* AlN (Fm-3m): r2SCAN lattice constant a 4.038 Å, D_calc 4.135 g/cm³, average nearest-neighbor distance 2.019 Å, mean nearest-neighbour (NN) distance of nitrogen for a coordination number of 6 2.019 Å [experimental value: a = 4.045 Å (powder); AlN (point group 6mm, P63mc): density 3.26 g/cm³]
* LaYO2H2 (P-4m2): PBEsol volume per atom 13.3 A^3/atom
* BePb2SSe2 (P-3m1): PBEsol (remark: without LO-TO splitting) ω_max(Γ) 312 cm^-1
* InGa4P4Sb (R3m): r2SCAN ΔHf -0.34 eV atom⁻¹
* SOD-zinc oxide: HSE06 calculated lowest direct band-gap energy E_dir 2.702 eV [experimental value: ZnO (hexagonal, P63mc): band gap 3.3 eV]
* Ga3PO7 (R3m): r2SCAN calculated band gap 4.21 eV
* Heusler Co2MnGa (Fm-3m), -1% (111) biaxial strain: HSE06 electronic density of states near the Fermi level (within about 0.2 eV) 0.302 states/eV per atom, spin polarisation near the Fermi level -18.48 %, maximum local spin moment 3.962 Bohr magnetons [experimental value: unstrained Co2MnGa (L21, Fm-3m): ordered moment 3 μB (for Mn)]
* Mo2SSe3 (P-3m1), on the lattice of Ti2SSe3: r2SCAN+rVV10 lowest q = 0 optical phonon frequency ν_opt (minus sign if imaginary) -247.3 cm^-1